First-principles data

PBEsol predicts that Li2CdGeBr6 in R3 has a static dielectric constant of 17.6.
r2SCAN predicts that orthorhombic InS (indium monosulfide) in Pnnm, orthorhombic ((001) biaxial strain, ε∥ = +1%, ε⊥ = 0) has a static dielectric constant of 13.6.
r2SCAN gives monoclinic Sr2TaNbO7 in Cm, monoclinic ((001) plane strained biaxially by -3%) a static dielectric constant of 9.3.
r2SCAN predicts that monoclinic HfZrGe2O8 in Cm, monoclinic has a static dielectric constant of 12.5.
PBEsol predicts that Cs2Li3I5 in C2/m (at 6 GPa) has a static dielectric constant of 7.4.
r2SCAN predicts that rhombohedral SrCdSn2O6 in R3, rhombohedral has a static dielectric constant of 18.2.
PBEsol predicts that ZnTiF6 in Fm-3m (-1.5% biaxial strain in the (001) plane) has a static dielectric constant of 8.7.
r2SCAN gives wurtzite zinc sulfide in P63mc, hexagonal a static dielectric constant of 8.4. Experiment gives ZnS (F-43m) a static permittivity of 8.9 (300 K, oscillator fit to infrared reflectivity).
PBEsol predicts that LiSb3O4Br2 in Amm2 (on the lattice of LiSb3O4Cl2) has a static dielectric constant of 30.6.
r2SCAN gives monoclinic BaHfSiO5 in C2/c, monoclinic a static dielectric constant of 19.7.
PBEsol gives tetragonal Sc4InN5 in I4/m, tetragonal a static dielectric constant of 42.9.
PBEsol predicts that orthorhombic GaAl2N3 in Imm2, orthorhombic (+1.5% strain applied along the [001] axis) has a static dielectric constant of 9.0.
PBEsol gives trigonal LiAlTe2 (lithium aluminum telluride) in P-3m1, trigonal a static dielectric constant of 20.8.
PBEsol gives monoclinic Na2H2ClF3 in Pm, monoclinic a static dielectric constant of 5.1.
r²SCAN+D3(BJ)-ATM predicts that orthorhombic BaCaPt2O6 in Amm2, orthorhombic has a static dielectric constant of 13.8.
r2SCAN predicts that triclinic RbLi2BiBr3Cl3 in P1, triclinic ((100) plane strained biaxially by +0.5%) has a static dielectric constant of 9.7.
PBEsol gives orthorhombic BaAg2HfS4 in I222, orthorhombic (remark: doubtful) a static dielectric constant of 14.4.
r2SCAN predicts that orthorhombic Na2LiTlI4 in Cmmm, orthorhombic ((010) plane strained biaxially by +0.5%) has a static dielectric constant of 14.5.
PBEsol predicts that CdZnTe2 in Pmc21 (+1.5% shear strain between [100] and [001]) (remark: doubtful) has a static dielectric constant of 11.3.
PBEsol gives scheelite-type hafnium germanate (+2.4% strain along [100], no Poisson relaxation) a static dielectric constant of 18.2.
r²SCAN+D3(BJ)-ATM gives rhombohedral RbIrS2 in R-3m, rhombohedral a static dielectric constant of 9.7.
PBEsol predicts that Sn3PbO6 in R3 has a static dielectric constant of 10.9.
PBEsol gives monoclinic Ga5P3As2 in Cm, monoclinic (P = 3 GPa) a static dielectric constant of 13.2.
PBEsol predicts that trigonal RbScGeCl6 in P312, trigonal has a static dielectric constant of 10.8.